formula, symmetry, system, measured, functional, remark, result
Si5C, I-4m2, uniaxial strain ε = +1% along [001], -, optB88-vdW, -, DOS near EF (about ±0.2 eV) 0.026 states/eV per atom; strain energy 0.899 meV/atom; uniaxial stress σ (positive in tension) 1.717 GPa
Mo2S2SeTe, P3m1, ε_biax = -3% in the (0001) plane, -, GW (G0W0 from LDA), doubtful, calculated Eg (direct) 1.435 eV
rutile SnO2, P42/mnm, -, highest zone-centre phonon 781 cm⁻¹ (Raman), PW91, without LO-TO splitting, top zone-centre optical mode 702 cm^-1
YAlO3, P3m1, -, YAlO3 (Pnma): bulk modulus 200.4 GPa, DFT-PBEsol, -, bulk modulus K 102 GPa
AlFeLa2O6, R-3, ε_biax = +1.6% in the (0001) plane, -, PBE+U, -, magnetic moment 0.5 Bohr magnetons per atom
AuNaBr3, C2/m, shear strain of +2.25% between the [001] and [010] directions, -, DFT-PBE, -, strain energy 0.203 meV/atom; shearing stress 0.101 GPa
Sn2Ge2SSe3, R-3m, -, -, DFT-PBE, -, lowest ω_opt(Γ) (< 0 if imaginary) -99.62 cm^-1
GaAuBr4, Cmmm, -, -, PBE+D3(BJ), -, enthalpy of formation -0.6 eV per atom
Si4GeSn3, Cm, ε_biax = -1.2% in the (001) plane, -, DFT-PBE, -, length of lattice vector a 8.317 angstrom; unit cell dimension b 8.247 angstrom; lattice constant c 6.028 angstrom; ρ_calc 4.346 g cm⁻³; average nearest-neighbor distance 2.493 angstrom; smallest first-neighbour distance of germanium 2.470 angstrom
cubic BP, -, -, "highest zone-centre phonon 794 cm⁻¹ (zinc blende, 300 K, Raman scattering)", PBE+D3(BJ), without LO-TO splitting, top zone-centre optical mode 822 cm^-1
Cd3S2Te, P3m1, -, -, DFT-PBE, without LO-TO splitting, top zone-centre optical mode 273 cm^-1
GaInPAs, Pm, ε_biax = +1.5% in the (100) plane, -, HSE06@PBE, -, calculated Eg (direct) 0.824 eV
FeC2N2S2, P-1, ε_biax = +0.8% in the (001) plane, "unstrained FeC2N2S2 (C2/m): ordered moment 4.95 μB (for Fe, 10 K, neutron powder diffraction)", optB88-vdW, -, maximum atom-resolved spin moment 1.842 μ_B
VB, Fm-3m, -, VB (Cmcm): volume 9.43 Å³/atom (diffraction), SevenNet-0 (machine-learned potential), -, atomic volume 9 Å^3/atom
cinnabar-type HgSe, -, ε_biax = -1% in the (0001) plane, unstrained HgSe (F-43m): band gap 0.0 eV (zero-gap material), PBE0@PBE, -, calculated energy gap 1.6 eV
Nb3W, P4/mmm, ε_biax = +0.8% in the (100) plane, -, revPBE, -, DOS near EF (about ±0.2 eV) 1.162 states/eV per atom; strain energy 1.290 meV/atom; average in-plane stress (tensile positive) 1.508 GPa
hexagonal NiMnGe, P63/mmc, ε_biax = -3% in the (0001) plane, -, SevenNet-l3i5 (machine-learned potential), -, strain energy 28.55 meV/atom; average in-plane stress (tensile positive) -12.87 GPa
Sb2Se3, Pnma, uniaxial strain ε = +3% along [010], unstrained Sb2Se3 (Pnma): volume 27.09 Å³/atom (diffraction), PBE+D3(BJ), -, atomic volume 27 Å^3/atom
CuSrSb, P63/mmc, uniaxial strain ε = -2% along [0001], -, PET-MAD-S 1.6 (machine-learned potential), -, atomic volume 26 Å^3/atom
Ga4P2AsSb, Pmm2, ε_biax = -2% in the (100) plane, -, DFT-PBE, -, electron effective mass 0.05 mₑ
Al2GaInO6, Cm, uniaxial strain ε = +0.5% along [001], -, DFT (LDA), -, d_max from Al to its first coordination shell 2.087 angstrom; mean transverse strain ε_trans -0.299 %
ZnCdSSe, P-6m2, -, "Cd0.5Zn0.5S0.5Se0.5 (wurtzite, P63mc): band gap 2.45 eV (film, 300 K, optical transmission)", HSEsol, -, calculated Eg (direct) 2.092 eV
Ti3ZrSi4, Pmmm, -, -, DFT-PBE, doubtful: it includes the strain energy of another functional's geometry, enthalpy of formation -0.5 eV per atom
MnPd6Ni5, P4/mmm, -, -, PET-OMat-S (machine-learned potential), -, bulk modulus K 167 GPa